Calculated properties

cubic antiperovskite NNi3Zn by GGA-PBE -> mean density of states in a window of roughly ±0.2 eV centred on E_F 0.630 states/eV per atom
AlB2-type LuB2 (P6/mmm) by r²SCAN -> mean density of states in a window of roughly ±0.2 eV centred on E_F 0.261 states/eV per atom, mean Fermi velocity ⟨v_F⟩ 7.274 10⁵ m/s, direction-averaged Drude plasma frequency 5.829 eV, ω_p (basal plane) 5.910 eV, c-axis Drude plasma frequency 5.664 eV, direction-averaged ρλ 11.02 10⁻¹⁶ Ω m²
Cu3Au-type Cu3Pt, +1.2% [001] uniaxial strain by RPBE -> mean density of states in a window of roughly ±0.2 eV centred on E_F 0.393 states/eV per atom, mean Fermi velocity ⟨v_F⟩ 5.780 10⁵ m/s, strain energy 0.540 meV atom⁻¹, stress along the uniaxial loading direction (positive for tension) 0.975 GPa
half-Heusler MgNiSb by GGA-PBEsol -> mean density of states in a window of roughly ±0.2 eV centred on E_F 0.471 states/eV per atom, mean Fermi velocity ⟨v_F⟩ 6.869 10⁵ m/s, Hill shear modulus 48.28 GPa, polycrystalline Young's modulus (Hill) 123.5 GPa, elastic stiffness c11 160.1 GPa, elastic stiffness c12 59.61 GPa
PtCu (I41/amd) by PBE+SOC -> mean density of states in a window of roughly ±0.2 eV centred on E_F 0.678 states/eV per atom, mean Fermi velocity ⟨v_F⟩ 2.464 10⁵ m/s
cubic Laves phase Pd2Sr (Fd-3m, No. 227) by r²SCAN -> mean density of states in a window of roughly ±0.2 eV centred on E_F 0.360 states/eV per atom, direction-averaged Drude plasma frequency 2.881 eV, direction-averaged ρλ 31.43 10⁻¹⁶ Ω m²
inverse perovskite InLu3N by optB88-vdW -> mean density of states in a window of roughly ±0.2 eV centred on E_F 0.386 states/eV per atom
Li3Au (Fm-3m) by GGA-PBEsol -> mean density of states in a window of roughly ±0.2 eV centred on E_F 0.328 states/eV per atom, mean Fermi velocity ⟨v_F⟩ 7.251 10⁵ m/s, Hill shear modulus 10.76 GPa, polycrystalline Young's modulus (Hill) 29.45 GPa, elastic stiffness c11 39.34 GPa, elastic stiffness c12 35.96 GPa
trigonal intermetallic CuAl2 (P-3m1, No. 164) by GGA-PBEsol -> mean density of states in a window of roughly ±0.2 eV centred on E_F 0.226 states/eV per atom, Hill shear modulus 57.13 GPa, polycrystalline Young's modulus (Hill) 144.8 GPa, elastic stiffness c11 151.1 GPa, elastic stiffness c12 56.17 GPa, elastic stiffness c13 86.62 GPa [measured: CuAl2 (I4/mcm): shear modulus 41.4 GPa (4.2 K, ultrasonic pulse-echo); CuAl2 (theta phase, I4/mcm): Young's modulus 109.9 GPa (4.2 K, pulse-echo-overlap ultrasound)]
ε-H2Hf (I4/mmm, No. 139), (001) plane strained biaxially by +0.8% by GGA-PBE -> mean density of states in a window of roughly ±0.2 eV centred on E_F 0.156 states/eV per atom, mean Fermi velocity ⟨v_F⟩ 5.328 10⁵ m/s
tetragonal hafnium titanium nitride HfTi2N3 (I4/mmm, No. 139) by GGA-PBEsol -> mean density of states in a window of roughly ±0.2 eV centred on E_F 0.353 states/eV per atom, Hill shear modulus 181.9 GPa, polycrystalline Young's modulus (Hill) 449.0 GPa, elastic stiffness c11 536.4 GPa, elastic stiffness c12 219.5 GPa, elastic stiffness c13 114.2 GPa
alpha-NbPd3 by WC -> mean density of states in a window of roughly ±0.2 eV centred on E_F 0.468 states/eV per atom, mean Fermi velocity ⟨v_F⟩ 4.559 10⁵ m/s
CsCl-type GaRu, at p = 1.5 GPa by DFT-LDA -> mean density of states in a window of roughly ±0.2 eV centred on E_F 0.861 states/eV per atom, mean Fermi velocity ⟨v_F⟩ 4.942 10⁵ m/s, direction-averaged Drude plasma frequency 7.714 eV, direction-averaged ρλ 5.603 10⁻¹⁶ Ω m²
rhombohedral magnesium copper oxide MgCuO2 (R3m, No. 160) by DFT-LDA -> mean density of states in a window of roughly ±0.2 eV centred on E_F 0.721 states/eV per atom, mean Fermi velocity ⟨v_F⟩ 2.006 10⁵ m/s
AgGaSn (R3m) by GGA-PBE -> mean density of states in a window of roughly ±0.2 eV centred on E_F 0.397 states/eV per atom, mean Fermi velocity ⟨v_F⟩ 10.05 10⁵ m/s
kotulskite (PdTe) (P63/mmc, No. 194) by r²SCAN -> mean density of states in a window of roughly ±0.2 eV centred on E_F 0.503 states/eV per atom, mean Fermi velocity ⟨v_F⟩ 5.777 10⁵ m/s, direction-averaged Drude plasma frequency 5.638 eV, ω_p (basal plane) 5.057 eV, c-axis Drude plasma frequency 6.648 eV, direction-averaged ρλ 10.43 10⁻¹⁶ Ω m²